Computed values

[GW (G0W0@HSE06)] CdZn4SSe4 [I-4m2]: calculated min. direct gap = 2.641 eV
[rSCAN] KTlS [P3m1]: calculated min. direct gap = 1.956 eV
[DFT-HSE06] ordered Mg0.5Zn0.5O [C2/m], [010] axis strained uniaxially by -2%: calculated min. direct gap = 4.338 eV; vs experimental value: Mg0.5Zn0.5O (alloy, P63mc): band gap 4.5 eV (film)
[PBEsol0+SOC] In4GaBP6 [C222]: calculated min. direct gap = 1.889 eV
[WC] CaBi2O6 [P-31m]: calculated min. direct gap = 1.393 eV
[r2SCAN+SOC] ordered In0.25Ga0.75As [Amm2]: calculated min. direct gap = 0.322 eV; vs experimental value: In0.25Ga0.75As (alloy, F-43m): band gap 1.18 eV (film, strained on GaAs, optical measurement)
[DFT-HSE06] In2Ga3Al2P7 [R3m]: calculated min. direct gap = 1.846 eV
[r2SCAN+D3(BJ)-ATM] ordered MgS0.25Se0.75 [I-42m]: calculated min. direct gap = 3.449 eV
[r2SCAN+SOC] AuInS2 [P-4m2] (remark: doubtful: the gap is so narrow that the bands may be crossed or inverted): calculated min. direct gap = 0.076 eV
[PBE0] AlB2N2P [I-4m2]: calculated min. direct gap = 3.060 eV
[TM] Cd4HgSeTe4 [I-4], -1.2% uniaxial strain along [110]: calculated min. direct gap = 0.539 eV
[OFR2] Sc2CS [I-42d]: calculated min. direct gap = 1.240 eV
[DFT-HSE06] Ba2AuO2I [R-3m]: calculated min. direct gap = 3.467 eV
[mBJ] CsIF6 [R-3], +1% biaxial strain in the (10-10) plane: calculated min. direct gap = 4.794 eV
[DD-RSH-CAM] AuAsO2 [P21/m], (001)-plane biaxial strain: +1.6%, cell clamped out of plane: calculated min. direct gap = 3.371 eV
[DD-RSH-CAM] ZnN6 [C2], [100] axis strained uniaxially by +2%: calculated min. direct gap = 6.977 eV
[DD-RSH-CAM] Be3Cd3Se2Te4 [P3m1]: calculated min. direct gap = 1.412 eV
[PBEsol+U] LiNbO3-type magnesium titanate [R3c], [0001] axis strained uniaxially by -0.5%: calculated min. direct gap = 3.885 eV; vs experimental value: unstrained MgTiO3 (R-3): band gap 3.7 eV (298 K)
[DFT (LDA)] ReO3-type scandium fluoride: calculated min. direct gap = 6.905 eV
[DFT-HSE06] GeI2 (germanium diiodide) [R-3m]: calculated min. direct gap = 2.636 eV; vs experimental value: GeI2 (P-3m1): band gap 2.59 eV (optical measurement)
[GW (G0W0@r2SCAN)] MgTe (magnesium telluride) [P42/mnm]: calculated min. direct gap = 4.084 eV; vs experimental value: MgTe (zincblende, F-43m): band gap 3.4 eV (direct, low temperature)
[DFT-r2SCAN] Ba3Bi4O9 [R32]: calculated min. direct gap = 2.219 eV
[PBE0] Rb2ZnGeTe4 [I-42m]: calculated min. direct gap = 2.350 eV, Hill-averaged shear modulus G_H = 9.53 GPa, aggregate Young's modulus Y (VRH) = 24.12 GPa, C11 = 28.41 GPa, C12 = 10.75 GPa, C13 = 6.21 GPa
[DFT-HSE06] Cd3ZnS3Se [P3m1]: calculated min. direct gap = 1.776 eV
[DFT-r2SCAN] MgZn4SeTe4 [R3m]: calculated min. direct gap = 1.277 eV
[DFT-HSE06] Tl2TiBr6 [C2/m]: calculated min. direct gap = 2.618 eV
[DFT-PBEsol] MgCdZnS3 [P1], on the lattice of MgCdZnSe3: calculated min. direct gap = 1.533 eV
[GW (G0W0@PBEsol)] SrMg2As2 [P-3m1], [0001] axis strained uniaxially by +4.5%: calculated min. direct gap = 2.070 eV
[DFT-HSE06] ordered In0.6Ga0.4As [I-4m2], fixed In3Ga2P5 cell: calculated min. direct gap = 1.251 eV
[WC] ordered Cd0.5Zn0.5Se [Pmc21]: calculated min. direct gap = 0.661 eV; vs experimental value: Cd0.5Zn0.5Se (alloy, F-43m): band gap 2.1 eV (experimental value quoted from Adachi's 2009 compilation)
[DFT-r2SCAN] rocksalt magnesium selenide [Fm-3m], ε_biax = -3% in the (001) plane: calculated min. direct gap = 3.615 eV; vs experimental value: unstrained MgSe (zincblende, F-43m): band gap 4.0 eV
[DFT-HSE06] InP (indium phosphide) [P42/mnm]: calculated min. direct gap = 1.508 eV; vs experimental value: InP (zinc blende, F-43m): band gap 1.34 eV (300 K)